{"compound": "InAl2B3N6", "space_group": "Cm", "method": "DFT (PBEsol)", "remark": "doubtful", "hole mass (harmonic mean over directions) [m_e]": 1.401}
{"compound": "ZnGeCl6", "system": "neutral Zn vacancy in a sheet, 32-atom cell, from the pure elements", "method": "WC", "formation energy [eV]": 5.30}
{"compound": "MgSnZn8O10", "space_group": "P-4", "method": "HSE06@PBE", "theoretical band gap [eV]": 1.45}
{"compound": "ordered PbS0.5Se0.5(11-20) surface", "space_group": "R-3m", "system": "slab thickness = 8.6 Å", "method": "HSE06@PBE", "theoretical band gap [eV]": 1.85, "experimental value": "bulk PbS0.5Se0.5 (alloy, Fm-3m): band gap 0.33 eV (300 K)"}